According to HSE06, Ga4GeSb2Te in I-4 (temperature: 300) has a lattice thermal conductivity along c at 300 K by the Boltzmann equation in HSE06 of 11.19 W/(m K) and a rise in the lattice thermal conductivity in HSE06 at 300 K with one isotope of each element of 2.07 %.
According to fully quasi-harmonic phonons in HSE06 (with r2SCAN's k-mesh correction), coesite (O2Si) has a mean linear thermal expansion at 300 K in the full quasi-harmonic approximation by HSE06 of 0.1 10⁻⁶/K. As measured, O2Si (amorphous, fused quartz fiber) has a linear thermal expansion coefficient of 0.5 10⁻⁶/K.
According to PBEsol, Nb2Ta2Ti in C2/m, No. 12 has a volume of 17.4 Å³ per atom.
According to HSE06, CdCl4Cu2 in I-42m, No. 121 has a magnetic moment of 0.00 μB per atom.
According to r²SCAN, the (010) facet of Ge2Sc in Cmcm, No. 63 has a surface energy of 1.28 J/m².
According to HSE06, La2TiO5 in Cmcm (temperature: 300) has a lattice thermal conductivity along c at 300 K by the Boltzmann equation in HSE06 of 2.96 W/(m K).
According to r²SCAN, Bi12AlO20 in I23 has a magnetic moment of 0.00 μB per atom.
At the isotropic Eliashberg theory in r2SCAN level, AlC4Sc3 in Cm, No. 8 (spin-orbit: if heavy) shows a superconducting temperature by isotropic Eliashberg theory of 0.0 K.
At the HSE06 level, rhombohedral FNdO in R-3m, No. 166 (remark: 4f levels left out) shows a calculated least direct gap of 6.03 eV.
At the r²SCAN level, A15 Mo3Si shows a formation energy of -0.33 eV per atom. Experimentally, it has a formation enthalpy of -116.4 kJ/mol (cubic).
According to Boltzmann equation in r2SCAN+rVV10, AgInTeSe in I212121 has a share of the lattice thermal conductivity that is tunnelling between modes at 300 K by the Boltzmann equation in r2SCAN of 15.25 %, a ratio of the lattice thermal conductivity in r2SCAN with dispersion forces at 300 K in the best direction to that in the worst of 1.21, a lattice thermal conductivity in r2SCAN with dispersion forces at 300 K in the worst direction of 0.63 W/(m K), a mean width of the phonons, as a share of their frequency, in r2SCAN with dispersion forces at 300 K of 6.6 % and a mean lattice thermal conductivity at 300 K by the Boltzmann equation in r2SCAN of 0.69 W/(m K).
At the r²SCAN level, Y2TeO6 in P212121 shows a bulk modulus of 142 GPa.
According to HSE06+D3, Bi3InSe6 in R3m, No. 160 has a calculated band gap of 0.77 eV. As measured, Bi1.5In0.5Se3 (alloy, R-3m) has a band gap of 0.6 eV (film, optical).
At the a calculation of effective masses (r2SCAN on HSE06's structure, without spin-orbit coupling) level, CdLu2S4 in Fd-3m, No. 227 shows a holes' distance to the next band at their edge of 0.00 eV.
At the HSE06 level, AlCuTe3Zn in Cm, No. 8 shows a calculated least direct gap of 1.82 eV and a calculated band gap with spin-orbit coupling of 1.64 eV.
At the r²SCAN level, SrBPO5 in P3121 shows a shear modulus of 60 GPa and a Young's modulus of 149 GPa.
According to r2SCAN+rVV10, HfNTi3 in Pmn21, No. 31 has a volume of 15.4 Å³ per atom.
At the phonons alone in r2SCAN, at 300 K level, Cu8In in I4/mmm, No. 139 shows a mean free path of electrons at 300 K in r2SCAN, with any correction for spin-orbit coupling of 24.0 nm and a phonon-limited resistivity at 300 K in r2SCAN, with any correction for spin-orbit coupling of 3.39 μΩ cm.
At the Boltzmann equation in r2SCAN+rVV10, with Co's mass set to 112.4 level, defect chalcopyrite CoGa2S4 (temperature: 300, mass of: Co, mass: 112.4) shows a mean width of the phonons, as a share of their frequency, at 300 K by the Boltzmann equation in r2SCAN, with one element's mass changed of 0.67 %, a share of the lattice thermal conductivity that is tunnelling between modes at 300 K by the Boltzmann equation in r2SCAN, with one element's mass changed of 0.36 %, a share of the heat-carrying phonons' scattering that is by four-phonon collisions at 300 K by the Boltzmann equation in r2SCAN, with one element's mass changed of 6.9 % and a free path beyond which half of the heat is carried at 300 K by the Boltzmann equation in r2SCAN, with one element's mass changed of 162.8 nm.
At the HSE06 level, ScGaO3 in P63cm shows a static dielectric constant of 14.7.
According to Boltzmann equation in r2SCAN+rVV10, gamma-In2Se3 has a share of the lattice thermal conductivity that is tunnelling between modes at 300 K by the Boltzmann equation in r2SCAN of 12.08 %, a ratio of the best direction's lattice thermal conductivity to the worst's at 300 K by the Boltzmann equation in r2SCAN of 1.02, a lattice thermal conductivity in its worst direction at 300 K by the Boltzmann equation in r2SCAN of 1.26 W/(m K), a mean width of the phonons, as a share of their frequency, at 300 K by the Boltzmann equation in r2SCAN of 3.01 % and a mean lattice thermal conductivity at 300 K by the Boltzmann equation in r2SCAN of 1.27 W/(m K). When In2Se3 (α) is measured, the thermal conductivity is 1.05 W/(m K) (300 K).
According to HSE06, As2Hg3O8 in Cmce, No. 64 has a formation energy of -0.81 eV per atom. Measurements on As2Hg3O8 (P21/c) find a formation enthalpy of -1271 kJ/mol (298 K).
According to HSE06 with spin-orbit coupling, on the junction's k-mesh, LiP3Si2 in Cmc21, No. 36 (plane: (0 0 1), donors: 10, acceptors: 10, bias: 0.3, permittivity: 2.9) has a calculated band gap of the junction's crystal, with spin-orbit coupling of 2.11 eV.
At the Boltzmann equation in r2SCAN+rVV10 level, AlAuTe2 in I-42d, No. 122 shows a mean width of the phonons, as a share of their frequency, at 300 K by the Boltzmann equation in r2SCAN of 13.05 %.